First-principles data

* orthorhombic ordered PbSnSe0.25S1.25Te0.5 (Fmm2, #42): BEEF-vdW calculated energy gap 0.00 eV
* Sc4GaAlN2 (P-6m2), (11-20) surface, 8.0 Å film: HISS calculated energy gap 0.00 eV
* tetragonal NbTi2Ge2 (P4/mbm, #127), (100) facet, film 10.2 angstroms in thickness: HSE06 calculated energy gap 0.00 eV
* monoclinic AuLaS2 (C2/m, #12): mTASK calculated energy gap 2.72 eV
* orthorhombic Zn3Ir2Ca3 (Cmcm, #63), (001) facet, film 22.2 angstroms in thickness: r2SCAN+SOC calculated energy gap 0.00 eV
* RuAsSe (P21/c), (010) surface, 9.1 Å film: HISS calculated energy gap 0.45 eV
* tetragonal Ga2AuPtLa (P4/nmm, #129): WC calculated energy gap 0.00 eV
* Co, (0001)-oriented film, approximately 10 Å thick, with Fe on the outermost Co sites: PBEsol calculated energy gap 0.00 eV
* orthorhombic IrCr (Pmma, #51): r2SCAN calculated energy gap 0.00 eV
* orthorhombic Ca2PF (Pmmn, #59), (010) facet, film 4.2 angstroms in thickness: HSE06 calculated energy gap 0.97 eV
* orthorhombic Ba3GeO (Pnma, #62): r2SCAN calculated energy gap 0.52 eV [observed: optical gap = 0.58 eV (at an unstated temperature, by diffuse reflectance, on a polycrystal)]
* tetragonal ordered Zr0.5Ti0.5O2 (I41md, #109): PBEsol calculated energy gap 2.37 eV [observed: Zr0.5Ti0.5O2 (alloy, Pbcn): band gap = 3.65 eV (diffuse reflectance at room temperature)]